Within revPBE, zircon-type YCrO₄ is found to have a c33 of 273 GPa, a c44 of 43.7 GPa and a c66 of 16.7 GPa.
Within PBE+D3, rock-salt PbSe (Fm3̄m) is found to have a c33 of 136 GPa, a c44 of 16.9 GPa and a c66 of 16.9 GPa. Experimentally, PbSe (Fm-3m) has a C44 of 15.91 GPa (298 K).
rock-salt HfC (Fm-3m) was studied in r2SCAN, where its c33 equals 534 GPa.
chalcopyrite AgGaSe2 (I-42d) was studied in vdW-DF2, where its c33 equals 47.4 GPa, its c44 equals 18.1 GPa and its c66 equals 20.1 GPa. As measured, it has a C33 of 70.7 GPa (inelastic neutron scattering), a C44 of 21.2 GPa (inelastic neutron scattering) and a C66 of 24.7 GPa (inelastic neutron scattering).
Within revPBE+D3, zinc-blende AlAs is found to have a c33 of 111 GPa, a c44 of 54.0 GPa and a c66 of 54.0 GPa. In the lab, it shows a C44 of 57.2 GPa (zinc blende, 300 K).
Within revPBE, C14 TiCr2 (P63/mmc) is found to have a c33 of 284 GPa, a c44 of 57.6 GPa and a c66 of 85.9 GPa.
spinel-type K₂Hg(CN)₄ was studied in r2SCAN, where its c33 equals 22.0 GPa, its c44 equals 2.3 GPa and its c66 equals 2.3 GPa.
Within HSE06, cubanite (CuFe₂S₃) is found to have a c33 of 102 GPa, a c44 of 23.2 GPa and a c66 of 18.3 GPa.
rock-salt RbI (Fm-3m) was studied in r2SCANh, where its c33 equals 27.3 GPa, its c44 equals 3.0 GPa and its c66 equals 3.0 GPa. Measurements on it find a C44 of 2.78 GPa (NaCl structure, single crystal, 298 K, adiabatic, ultrasonic).
Cr3Si-type Mo₃Si was studied in SCAN, where its c33 equals 492 GPa, its c44 equals 114 GPa and its c66 equals 114 GPa. When it is measured, the C44 is 130 GPa (single crystal, nanoindentation).
L12 ZrRh₃ was studied in HSEsol, where its c33 equals 401 GPa, its c44 equals 174 GPa and its c66 equals 174 GPa.
Within r2SCANh, cubic CeSn₃ (Pm3̄m) is found to have a c33 of 87.7 GPa, a c44 of 33.4 GPa and a c66 of 33.4 GPa.
zinc-blende AlP (F4̄3m) was studied in revPBE+D3, where its c33 equals 133 GPa, its c44 equals 62.3 GPa and its c66 equals 62.3 GPa.
Within r2SCAN0, Ba₂YCu₄O₈ (Y124) is found to have a c33 of 218 GPa, a c44 of 8.8 GPa and a c66 of 64.1 GPa.
hexagonal LuMnO₃ (P6₃cm) was studied in vdW-DF3-opt2, where its c33 equals 349 GPa, its c44 equals 95.4 GPa and its c66 equals 55.1 GPa.
scheelite-type ZrGeO₄ was studied in PBE0, where its c33 equals 325 GPa, its c44 equals 80.7 GPa and its c66 equals 111 GPa.